Computed values

Crystal; Space group; System; Functional; Remark; Result; observed
BiSb3Se3Te3; -; sheet, +1% uniaxial strain in its plane, at right angles to a shortest lattice vector; HSE06@PBE; doubtful; CBM depth below vacuum 4.50 eV; -
TaScO4; I4_1/a; +2.25% shear strain between [110] and [001]; PBE; -; "hole eff. mass (directional harmonic avg.) 1.787 mₑ; energy difference ΔE with respect to the unstrained lattice 0.023 meV per atom; shearing stress (τ) 0.018 GPa"; -
FePI; Pmn21; -; MACE-MPA-0 (machine-learned potential); doubtful: it relaxed to a cell whose proportions differ from the given one's by over 8%; "G_Hill 24.29 GPa; Hill-averaged Young's modulus 61.93 GPa; ν_VRH 0.275; polycrystalline longitudinal elastic wave velocity vl 3.590 km s⁻¹; polycrystalline shear wave velocity 2.002 km s⁻¹; ΘD (elastic) 246.5 K"; -
TiMo4; R-3m; -; PBEsol; -; average volume per atom 15.8 Å³/atom; -
Bi6SSe2Te6; -; two-dimensional (2D) nanosheet; PBE+D3(BJ); doubtful; ionization energy 5.40 eV; -
CrLaGe3; P6_3/mmc; +3% biaxial strain in the (10-10) plane, other dimensions held; PET-OMat-S (machine-learned potential); -; "energy difference ΔE with respect to the unstrained lattice 18.97 meV per atom; half-trace of the in-plane stress tensor (compression negative) 4.849 GPa"; -
Hg5SeTe4; R3m; -; Stillinger-Weber (force field); -; average volume per atom 32.5 Å³/atom; -
Sn2SSe3; P2/m; +1.2% biaxial strain in the (001) plane; PBE+D3(BJ); -; "hole eff. mass (directional harmonic avg.) 0.557 mₑ; energy difference ΔE with respect to the unstrained lattice 2.569 meV per atom; half-trace of the in-plane stress tensor (compression negative) 1.354 GPa"; -
GeSSe; P3m1; -; PBE+D3(BJ); -; "G_Hill 21.77 GPa; Hill-averaged Young's modulus 55.21 GPa; C11 125.5 GPa; C12 44.35 GPa; C13 16.83 GPa; C33 33.73 GPa"; -
CuAu-ordered InCuSe2; -; at 2 GPa; revPBE+D3(BJ); -; calculated VBM–CBM gap 0.00 eV; InCuSe2 (chalcopyrite, I-42d) at ambient pressure: band gap 1.0 eV (298 K)
Ru5Nb3MoTi; Pm; +2% uniaxial strain along [100]; r²SCAN; -; near-Fermi-level density of states (DOS, window half-width ≈ 0.2 eV) 0.662 states/eV per atom; -
GaSr2SbO6; P4/mmm; -; r²SCAN; -; "G_Hill 105.5 GPa; Hill-averaged Young's modulus 260.4 GPa; C11 331.1 GPa; C12 96.18 GPa; C13 93.54 GPa"; -
PtMo; P-3m1; -; r²SCAN; -; near-Fermi-level density of states (DOS, window half-width ≈ 0.2 eV) 0.996 states/eV per atom; -
fluorite-type In2Pt; -; at 3 GPa; SevenNet-0 (machine-learned potential); -; average volume per atom 22.0 Å³/atom; In2Pt (Fm-3m) at ambient pressure: volume 21.37 Å³/atom (diffraction)
MoW3S6Se2; Cm; +1.6% uniaxial strain along [001], other dimensions held; GFN1-xTB (tight binding); -; calculated VBM–CBM gap 1.79 eV; -
NaCl-type LaSe; -; -; PBE+D3; -; average volume per atom 28.0 Å³/atom; volume 27.65 Å³/atom (diffraction)
PtSnSe4; P2/m; -; PBE+D3(BJ); -; "ρ_calc 7.778 g/cc; mean nearest-neighbor separation 2.567 Å; a 5.347 Å; b lattice parameter 3.820 Å; c 6.583 Å; interaxial angle β in the conventional cell 90.94 degrees"; -
ZnSiO3; Imm2; +1% biaxial strain in the (010) plane; rigid-ion Morse (force field); -; "energy difference ΔE with respect to the unstrained lattice 2.213 meV per atom; half-trace of the in-plane stress tensor (compression negative) 3.840 GPa"; -
ZnMgO2; P3m1; +1% biaxial strain in the (0001) plane; PET-MAD-S 1.6 (machine-learned potential); -; average volume per atom 11.9 Å³/atom; -
NbTaN2; P-6m2; +3.6% shear strain between [1-100] and [0001]; PET-OMAD-S (machine-learned potential); -; "energy difference ΔE with respect to the unstrained lattice 8.107 meV per atom; shearing stress (τ) 6.949 GPa"; -
Ni9PtFeMn; Amm2; +2.4% biaxial strain in the (001) plane; PBEsol; -; average volume per atom 11.4 Å³/atom; -
HgMg3F8; C2/m; -; SevenNet-l3i5 (machine-learned potential); -; bulk modulus B0 79 GPa; -
CuCoSi2; Pmn2_1; -2.25% biaxial strain in the (100) plane, other dimensions held; PBE; -; "mean nearest-neighbor separation 2.267 Å; shortest Cu–neighbor distance in the first coordination shell 2.255 Å; maximum first-shell Cu–neighbour separation r_max 2.681 Å"; -
BiLiS2; P4/mmm; +1.5% biaxial strain in the (001) plane; PBEsol; -; "energy difference ΔE with respect to the unstrained lattice 4.576 meV per atom; half-trace of the in-plane stress tensor (compression negative) 2.217 GPa"; -
Ni2Ir3Ru; P3m1; -; PBEsol; -; average volume per atom 12.9 Å³/atom; -
Ni3PtGeSi3; Pm; +1.5% uniaxial strain along [100]; PBEsol; doubtful; energy difference ΔE with respect to the unstrained lattice 1.600 meV per atom; -
FeSi-type RuSi; P2_13; -1.5% uniaxial strain along [111]; PBE; -; "a 4.722 Å; ρ_calc 8.151 g/cc; mean nearest-neighbor separation 2.389 Å; shortest Ru–neighbor distance in the first coordination shell 2.369 Å; maximum first-shell Ru–neighbour separation r_max 2.905 Å; average lateral strain 0.352 %"; unstrained RuSi (cubic, T^4, P213): a = 4.7 Å, density 8.3 g/cm³
Al2GaInN4; P-42m; -2% uniaxial strain along [100]; PBE; -; "energy difference ΔE with respect to the unstrained lattice 2.245 meV per atom; applied uniaxial stress (σ > 0 for tension) -2.813 GPa"; -
Na3Ag2CoO4; Pmn21; -; PBE+U; -; maximum spin magnetic moment on a single atom 2.960 μB; -
HfWCSi; R3m; on the lattice of WTiCSi; PW91; -; "near-Fermi-level density of states (DOS, window half-width ≈ 0.2 eV) 0.516 states/eV per atom; avg. Fermi velocity vF 4.112 10⁵ m/s"; -
NbTiPb2O6; P4/mmm; -; MACE-MPA-0 (machine-learned potential); without LO-TO splitting; highest optical phonon frequency at Γ 455 cm-1; -
FePt2Co; R-3m; -; PBEsol; doubtful; average volume per atom 13.3 Å³/atom; -